DFT results

## TiCo6Ge3Si3 (P3m1, No. 156)
PBE results
lattice constant a: 4.954 Å
lattice constant c: 7.570 Å
density: 7.261 g/cm³
mean distance to the nearest neighbour: 2.391 Å

## Al2AsSb (R3m), -3% uniaxial strain along [0001]
PBEsol results
volume: 25.6 Å³ per atom

## Mg4ReGa (F-43m)
PBEsol results
density of states within about 0.2 eV of the Fermi level: 0.938 states/eV per atom

## SiTa (I-4m2, No. 119)
LDA results
volume: 16.1 Å³ per atom

## wurtz-stannite MgCu2SiS4
PBE results
shear modulus (Hill average): 29.02 GPa
Young's modulus (Hill average): 76.84 GPa
Poisson's ratio (Hill average): 0.324
longitudinal speed of sound in a polycrystal: 5.766 km/s
transverse speed of sound in a polycrystal: 2.943 km/s

## CdAs2O6 (P-31m), +3% biaxial strain in the (0001) plane
PBE results
computed band gap: 1.58 eV

## ordered ZrS1.5Se0.5 (P3m1, No. 156)
PET-OMat-S+D3(BJ) (machine-learned potential) results
lowest optical phonon at the zone centre (negative if imaginary): 33.74 cm⁻¹

## Li2MnGeO5 (P4/nmm, No. 129)
PBE+U results
volume: 10.8 Å³ per atom

## 1T-SnSe2
SevenNet-0+D3(BJ) (machine-learned potential) results
remark: without LO-TO splitting
highest zone-center phonon: 196 cm⁻¹

## CuSbTe2 (R3m, No. 160)
PET-OMat-S (machine-learned potential) results
volume: 32.3 Å³ per atom

## Ta2Nb4AsP5 (Imm2, No. 44), uniaxially strained by +3% along [001]
PBEsol results
volume: 16.0 Å³ per atom

## CuGaSe2 (P63/mmc, No. 194), +3% (0001) biaxial strain
MACE-MPA-0 (machine-learned potential) results
volume: 24.6 Å³ per atom
experiment: unstrained CuGaSe2 (I-42d): volume 21.76 Å³/atom (293 K, diffraction)

## GaVO4 (Cmmm), at 15 GPa
PBEsol results
hole mass (harmonic mean over directions): 1.625 m_e

## LiRh (P-6m2), -3% biaxial strain in the (0001) plane
PBEsol results
volume: 12.4 Å³ per atom

## MgVAsO6 (Cm, No. 8), pressurized to 3 GPa
r²SCAN results
remark: doubtful
electron effective mass: 2.86 electron masses

## Ag6CuCrF12 (R-3, No. 148)
r²SCAN results
computed gap between filled and empty bands at the mesh's k-points, which can be wider than the band gap (0 if under 0.1 eV): 0.26 eV

## RbMgBi (P4/nmm, No. 129)
PBEsol results
formation energy: -0.50 eV per atom

## Ta2F (Fmmm)
PBEsol results
density of states within about 0.2 eV of the Fermi level: 0.600 states/eV per atom
mean Fermi velocity: 5.073 10⁵ m/s

## K4ZnAsP (R3m, No. 160), uniaxially strained by -1.5% along [11-20]
PBE0@PBE results
computed smallest direct gap: 2.195 eV

## CaPb3Se2S2 (P4/mmm, No. 123)
PET-MAD-S 1.6 (machine-learned potential) results
formation energy: -1.10 eV per atom

## In2Al4As4BiP (P3m1), at 3 GPa
PBEsol results
volume: 24.2 Å³ per atom

## NbMoPt2 (Pmm2, No. 25)
r²SCAN results
density: 15.37 g/cm³
mean distance to the nearest neighbour: 2.762 Å
lattice constant a: 2.762 Å
lattice constant b: 4.536 Å
lattice constant c: 4.993 Å
mean distance from the Nb site to its 12 nearest neighbours: 2.813 Å

## HfZr2TiSi4 (Pmm2, No. 25)
PBE results
remark: doubtful: it includes the strain energy of another functional's geometry
formation energy: -0.50 eV per atom

## GeSc2S4 (I-4m2, No. 119)
GLLB-SC results
computed smallest direct gap: 1.679 eV

## SiO2 (I41/amd, No. 141), [100] axis strained by -2.4%, remaining dimensions unchanged
PBE results
lowest optical phonon at the zone centre (negative if imaginary): 334.1 cm⁻¹

## CuAgIn5Sn (P4mm, No. 99), pressurized to 0.5 GPa
r²SCAN results
volume: 22.5 Å³ per atom

## elpasolite Cs2NaLaCl6 (Fm-3m)
PBEsol results
volume: 32.4 Å³ per atom

## B3AlN3As (P3m1, No. 156)
r²SCAN results
volume: 9.0 Å³ per atom

## Zr3GeO8 (Immm, No. 71), [010] axis strained by +2%, remaining dimensions unchanged
PBE0@PBE results
computed smallest direct gap: 4.550 eV

## Sc3InAlN5 (R3m, No. 160)
r²SCAN results
electron effective mass: 0.43 electron masses

## CaSnO2, ultrathin sheet, both in-plane lattice constants changed by +1.6%
PBE results
electron affinity: 2.03 eV

## ZrVMn (Imma, No. 74)
PBE results
density of states within about 0.2 eV of the Fermi level: 0.826 states/eV per atom